GeC3O8 (C2), uniaxial strain ε = +2% along [100]
functional: r2SCAN meta-GGA
volume: 9 Å³/atom

Sc2InAlO6 (scandium indium aluminum oxide) (R3), (0001) plane strained biaxially by +2%
functional: DFT (PBEsol)
volume: 11 Å³/atom

Pb2HfZrO6 (lead hafnium zirconium oxide) (R3m), at a pressure of 3 GPa
functional: SevenNet-0 (machine-learned potential)
volume: 15 Å³/atom

fluorite-type LaH2 (Fm-3m)
functional: DFT (PBEsol)
volume: 15 Å³/atom
measured: volume = 15.09 Å³/atom (diffraction)

wurtzite InAs (P63mc)
functional: DFT (PBEsol)
volume: 28 Å³/atom
measured: InAs (F-43m): volume = 27.79 Å³/atom (diffraction)

PbS2 (lead sulfide) (I4/mcm), (100) plane strained biaxially by +0.5%
functional: SCAN
volume: 24 Å³/atom

Hf3ZrCN3 (I4mm)
functional: DFT (PBEsol)
volume: 12 Å³/atom

Ni2MnGa intermetallic (Fm-3m)
functional: MACE-MPA-0 (machine-learned potential)
volume: 12 Å³/atom

YAlN2 (yttrium aluminum nitride) (P4/mmm)
functional: DFT (PBEsol)
volume: 12 Å³/atom

Cu2GaAlO4 (copper gallium aluminum oxide) (P-3m1), uniaxial strain ε = -1% along [11-20]
functional: DFT-LDA
volume: 10 Å³/atom

TiO (P-6m2)
functional: DFT (PBE)
volume: 10 Å³/atom
measured: TiO (Fm-3m): volume = 9.11 Å³/atom (diffraction)

Al4PN3 (P-43m)
functional: AM05
volume: 13 Å³/atom

Mn2AlSb (manganese aluminum antimonide) (P21)
functional: MACE-MPA-0 (machine-learned potential)
volume: 15 Å³/atom

GeScSbSe4 (I-4m2), uniaxial strain ε = -2.4% along [001]
functional: PET-OMat-S (machine-learned potential)
volume: 25 Å³/atom

PbCdSe2 (lead cadmium selenide) (R3m), at a pressure of 4 GPa
functional: PET-MAD-S 1.6 (machine-learned potential)
volume: 31 Å³/atom

GaAlSb2 (gallium aluminum antimonide) (P-4m2), at a pressure of 1 GPa
functional: PET-OMAD-S (machine-learned potential)
volume: 28 Å³/atom

Y2GaBN4 (P3m1), at 3 GPa
functional: DFT (PBE)
volume: 14 Å³/atom

Ga5P2As3 (R3m)
functional: GFN1-xTB (tight binding)
volume: 23 Å³/atom

HfSnS4 (C2/m)
functional: PBE+D3(BJ)
volume: 22 Å³/atom

Pb2SnTiO6 (lead tin titanium oxide) (P4/mmm)
functional: PET-OMAD-S (machine-learned potential)
volume: 13 Å³/atom

SnGeSTe (R3m), (0001) plane strained biaxially by -3.6%
functional: DFT (PBEsol)
volume: 24 Å³/atom

CuInPCl (I212121), (001) plane strained biaxially by -1%
functional: MACE-MPA-0 (machine-learned potential)
volume: 25 Å³/atom

CoAs (cobalt arsenide) (P63mc)
functional: SevenNet-l3i5 (machine-learned potential)
volume: 16 Å³/atom
measured: CoAs (Cmcm): volume = 13.43 Å³/atom (diffraction)

InSb (indium antimonide) (P63/mmc)
functional: DFT (PBEsol)
volume: 28 Å³/atom
measured: InSb (F-43m): volume = 34.12 Å³/atom (diffraction)